Calculated properties

PBE+D3 gives monoclinic Rb2CO3 (P21/c, #14) a computed smallest direct band-gap energy E_g,dir of 3.63 eV. Experimentally, Tl4CdI6 (P4/mnc) has a = 9.231, c = 9.595 Å (293 K, diffraction). rVV10 gives tetragonal Tl4CdI6 (P4/mnc, #128) a length of lattice vector a of 9.263 Å and a cell length c of 9.715 Å. Experimentally, CuI (F-43m) has a bulk modulus of 36.6 GPa (powder, high-pressure neutron diffraction). BEEF-vdW predicts that gamma-CuI (F-43m, #216) has a bulk modulus B of 32 GPa. revPBE+D3 gives β-LiGaO2 a bulk modulus B of 92 GPa.